DFT results

NaUVO6 (P3) by r2SCAN meta-GGA => density 5.57 g/cm³, energy above competing phases 120 meV/atom, cohesive energy 5.87 eV/atom
BaCsS₆Ta₂ (P6̄, #174) by r2SCAN meta-GGA => net magnetic moment 0.00 μB/atom
F₄KTi (P4/mmm, #123) by r²SCAN+rVV10 => density 2.75 g/cm³, energy above competing phases 81 meV/atom, cohesive energy 5.03 eV/atom
byströmite (magnesium antimonate) by HSE06 hybrid DFT => calculated least direct gap 3.20 eV; vs experiment: optical gap = 4.3 eV (powder, optical)
CuDyRb₂Se₃ (R3̄m, #166) by r2SCAN meta-GGA => volume 28.6 Å³/atom
LaTe₂ (lanthanum ditelluride) (P6̄2m, #189) by DFT (PBE) => net magnetic moment 0.00 μB/atom
CeGeRu (P4/nmm, #129) by r2SCAN meta-GGA => largest atomic moment 0.94 μB, magnetisation 0.22 T, size of the spin polarisation at Fermi level 22 %, lead of parallel spins over the best other order 2 meV per magnetic atom
DyInPd₂ (Fm3̄m, #225) by DFT (PBE) => formation energy -0.82 eV/atom
NaLuW2O8 (I-4) by HSE06 hybrid DFT => calculated least direct gap 5.25 eV
AsNU (P4/nmm, #129) by r2SCAN meta-GGA => formation energy -1.21 eV/atom
NaNbO₈V₂ (C2/m, #12) by r²SCAN+rVV10 => net magnetic moment 0.00 μB/atom
CsSb2S4 (P-1) by HSE06 hybrid DFT => calculated band gap 1.92 eV; vs experiment: optical gap = 2.05 eV (at an unstated temperature)
MgB₂O₄ (magnesium metaborate) (P2₁/c, #14) by PBE0 => calculated band gap 7.82 eV
O₁₅Pb₂W₅ (P4/mbm, #127) by r2SCAN meta-GGA (remark: the magnetic order is undecided) => net magnetic moment 0.02 μB/atom
RbLaMg7As6 (R3) by r2SCAN meta-GGA => calculated band gap 1.73 eV
EuCl₂ (europium dichloride) (Pnma, #62) by r2SCAN meta-GGA => formation energy -2.75 eV/atom; vs experiment: formation enthalpy = -812 kJ/mol (orthorhombic)